Simulation summary

formula; space group; theory; result; expt.
NiS2Ti; Pnma; HSE06; "computed least direct gap 0.50 eV; computed band gap with spin-orbit coupling 0.31 eV; computed least direct gap with spin-orbit coupling 0.49 eV"; -
NaCdF4; P21/c; HSE06; computed least direct gap 1.54 eV; -
ClHOTl2; P21/m; HSE06; "computed least direct gap 2.94 eV; computed band gap with spin-orbit coupling 2.57 eV; computed least direct gap with spin-orbit coupling 2.80 eV"; -
ordered Na0.5Li1.5RhO3; C2/m; HSE06; computed least direct gap 0.95 eV; -
AgBr6InRb2; P21/c; HSE06; "computed least direct gap 1.96 eV; computed band gap with spin-orbit coupling 1.94 eV"; -
C24H24I2S2Si2; P-1; HSE06; "computed least direct gap 1.94 eV; computed band gap with spin-orbit coupling 1.75 eV; computed least direct gap with spin-orbit coupling 1.94 eV"; -
Ba2F7La; Cm; HSE06; "computed least direct gap 8.26 eV; computed band gap with spin-orbit coupling 8.17 eV"; -
Al2GeMgN4; I-42m; GW (G0W0 from r²SCAN); "computed least direct gap 5.37 eV; quasiparticle weight at valence top 0.79; quasiparticle weight at conduction bottom 0.82; computed band gap with spin-orbit coupling 5.37 eV; computed least direct gap with spin-orbit coupling 5.37 eV"; -
AuCa2Na3O6; C2/m; HSE06; "computed least direct gap 3.33 eV; computed band gap with spin-orbit coupling 3.32 eV; computed least direct gap with spin-orbit coupling 3.36 eV"; -
t-LaO4V; -; HSE06; "computed least direct gap 4.61 eV; computed band gap with spin-orbit coupling 4.58 eV"; LaO4V (monoclinic monazite, P21/c): band gap = 3.4 eV (powder, 300 K, diffuse reflectance)
Br6MgNa2Sn; R3; HSE06; "computed least direct gap 4.01 eV; computed band gap with spin-orbit coupling 3.80 eV; computed least direct gap with spin-orbit coupling 3.95 eV"; -
Li4PaS4; C2/m; HSE06; computed least direct gap 2.49 eV; -
AlBiO6Sr3; P21/c; HSE06; "computed least direct gap 3.75 eV; computed band gap with spin-orbit coupling 2.81 eV; computed least direct gap with spin-orbit coupling 3.46 eV"; -
C12H18Cl2N2PdS; P-1; HSE06; "computed least direct gap 3.61 eV; computed band gap with spin-orbit coupling 3.49 eV"; -
CaNO2Ta; Pmc21; GW (G0W0 from r²SCAN); "computed least direct gap 2.98 eV; quasiparticle weight at valence top 0.76; quasiparticle weight at conduction bottom 0.80; computed band gap with spin-orbit coupling 2.87 eV; computed least direct gap with spin-orbit coupling 2.93 eV"; "CaNO2Ta (Pnma): optical gap = 2.48 eV (powder, 298 K, approximate absorption onset, UV-Vis reflectance); CaNO2Ta (perovskite, Pnma): band gap = 2.4 eV"
Cs3PaPb2Te6; C2/m; HSE06; "computed least direct gap 2.01 eV; computed band gap with spin-orbit coupling 1.82 eV; computed least direct gap with spin-orbit coupling 1.83 eV"; -